Simulation summary

Compound & Space group & System & Method & Remark & Result & expt. \\
\hline
Zr$_2$SSe$_2$Te & P3m1 & - & r²SCAN & - & density of states within about 0.2 eV of the Fermi energy 0.191 states/eV per atom & - \\
W$_2$Mo$_2$GeSi$_7$ & P4mm & - & MACE-MPA-0 (machine-learned potential) & without LO-TO splitting & highest phonon wavenumber at q = 0 (without LO–TO splitting) 404 cm^-1 & - \\
strontium peroxide & Cmcm & - & r2SCAN+D4 & without LO-TO splitting & highest phonon wavenumber at q = 0 (without LO–TO splitting) 888 cm^-1 & SrO2 (I4/mmm): highest zone-centre phonon = 865 cm⁻¹ (powder, Raman) \\
InAl3N3As & Pm & - & optB88-vdW & doubtful: it includes the strain energy of another functional's geometry & ΔE$_f$ -0.9 eV atom⁻¹ & - \\
In2AlGaTe4 & P1 & - & GGA-PBEsol & without LO-TO splitting & highest phonon wavenumber at q = 0 (without LO–TO splitting) 308 cm^-1 & - \\
potassium metagallate & P6$_3$/mmc & using the KScO$_2$ cell parameters & HSE & - & calculated band-gap energy 3.8 eV & - \\
cesium hexachloroantimonate(V) & R$\bar{3}$ & -2.4% isotropic strain within the (0001) plane & r2SCAN+D3(BJ)-ATM & without LO-TO splitting & highest phonon wavenumber at q = 0 (without LO–TO splitting) 331 cm^-1 & - \\
YScIn$_2$N$_4$ & P2/m & - & mBJ & - & calculated lowest direct bandgap 3.018 eV & - \\
Ba$_4$SiGeS$_4$Se$_4$ & Pm & - & MACE-MPA-0 (machine-learned potential) & - & volume 30 A^3/atom & - \\
PdAuNiSn$_2$ & P3m1 & +1% isotropic strain within the (10$\bar{1}$0) plane & GGA-PBEsol & - & lowest zone-center optical phonon frequency (negative if imaginary) 58.49 cm^-1 & - \\
Ba$_2$Pd$_3$P & Pmm2 & - & GGA-PBEsol & - & compression modulus 66 GPa & - \\
RaPdBr$_6$ & R$\bar{3}$m & - & r²SCAN & - & density 5.326 g/cm^3; ⟨d$_{NN}$⟩ 2.614 Å; a-axis lattice constant 10.20 Å; cell parameter along the c axis 8.435 Å; average distance from the Br site to its first coordination shell 2.498 Å & - \\